Nb₂O₆Ta (space group P4₂/mnm, no. 136), (001) slab, 8.7-Å-thick slab by r²SCAN => WF 3.20 eV
Al₅BaNiPt (space group Imm2, no. 44) by PBEsol => ΔHf -0.63 eV/atom
SeTeZn₂ (space group P3m1, no. 156), sulfur incorporated on the tellurium sublattice (site 3 of 4), site fraction 1/12 by r²SCAN => length of lattice vector a 4.140 Å, cell length c 27.18 Å, ⟨d⟩ from the doped site to its 4 NNs 2.359 Å, change in average atomic volume -1.601 %
Pd₂SnY, thin film exposing the (110) face, ~7 Å thick, outermost Pd replaced by Au by HSE06 => WF 3.86 eV
Cl₇Mo₂O₂Tl (space group P1̄, no. 2), neutral thallium on the molybdenum site (5-fold site), supercell size: 24 atoms, reference: pure elements by WC (remark: doubtful: it includes the strain energy of another functional's geometry) => defect formation energy 4.80 eV
Al₂GaTi₃, thin film exposing the (100) face, ~8 Å thick ({112} of the parent tetragonal lattice), outermost Al replaced by Sn by r²SCAN => WF 4.15 eV
Au₃Sb₂ (space group Ibam, no. 72), (010) slab, 17.0-Å-thick slab by HSE06 => N(E) within ~0.2 eV of EF 0.389 states/eV per atom
Sr3CaS4 (space group P4/mmm) by HSE06 => volume per atom 26.5 Å³/atom
Co₃Ni₂O₈ (space group C2/m, no. 12), neutral vacant oxygen site (next to 3 Co), supercell size: 26 atoms, reference: pure elements by PBEsol (remark: doubtful) => defect formation energy 2.14 eV
Ga2Al4P5Se (space group Cm), close pair by r2SCAN+rVV10 => calculated largest spacing between adjacent energy levels near the Fermi level 1.548 eV, calculated ε(lowest unoccupied) − ε(highest occupied) 0.000 eV
Ag₃AsO₄ (space group R3c, no. 161), phosphorus incorporated on the oxygen sublattice (1-fold site), site fraction 1/16 by rMS-RPBEl (remark: doubtful: it includes the strain energy of another functional's geometry) => substitution energy E_sub 1.48 eV
B₃Hf₃N₂Zr₃ (space group Cm, no. 8) by PET-OMat-S (machine-learned potential) => transverse sound velocity vt of the polycrystalline aggregate 3.436 km s⁻¹, Debye temperature (elastic) 464.6 K
YScMn2CSi2 (space group Cm), V substituting for Mn (site 1 of 2), 1 in 8 by PBEsol => substitution energy E_sub 0.21 eV
Sr2YTaO6 (space group P21/c), (010) surface, 5.9 Å film by HISS+SOC => calculated band gap 5.00 eV [lab value: bulk Sr2YTaO6 (P21/c): optical gap = 4.7 eV (at room temperature, from the onset of optical absorption)]
Pd₃Ta (space group Pmmn, no. 59), (100) slab, 6.8-Å-thick slab by rMS-RPBEl => N(E) within ~0.2 eV of EF 0.449 states/eV per atom
BNi₂ (space group Pnma, no. 62), (001) slab, 12.5-Å-thick slab by HSE12 => calculated band gap 0.00 eV [lab value: bulk BNi2 (I4/mcm): band gap = 0 eV (metallic, no gap)]
Pt₂Se₃Te (space group C2/m, no. 12) by r2SCAN+rVV10 => N(E) within ~0.4 eV of EF 0.278 states/eV per atom
Ca₃Cl₃P (space group Pm3̄m, no. 221) by vdW-DF2 => longitudinal sound speed in the polycrystalline material 5.838 km s⁻¹, transverse sound velocity vt of the polycrystalline aggregate 3.459 km s⁻¹, Debye temperature (elastic) 378.1 K
MgHg2SSe2 (space group Cmc21), (010) surface, 10.9 Å film by PET-OMAD-S (machine-learned potential) => surface formation energy 0.27 J m⁻²
CdMg₃S₄ (space group P4̄3m, no. 215), selenium incorporated on the sulfur sublattice, site fraction 1/16 by PBEsol => substitution energy E_sub 0.39 eV
HfSe3 (space group P21/m), B substituting for Se (site 3 of 3), 1 in 24 by r2SCAN+rVV10 (remark: doubtful: it includes the strain energy of another functional's geometry) => substitution energy E_sub 4.30 eV
In4Ga4As3Sb5 (space group Pmm2), Se substituting for Sb (site 2 of 5), 1 in 10 by r²SCAN => length of lattice vector a 4.371 Å, b-axis length 4.357 Å, cell length c 24.72 Å, ⟨d⟩ from the doped site to its 4 NNs 2.681 Å, change in average atomic volume -0.245 %
CoNi₄Pt₅ (space group P4/mmm, no. 123) by SevenNet-0 (machine-learned potential) => elastic stiffness constant C44 102.0 GPa, Hill-averaged Poisson ratio 0.362
Hg₅Mn₂ (space group P4/mbm, no. 127), (100) slab, 9.7-Å-thick slab by HSEsol => magnetic moment 1.25 μ_B/atom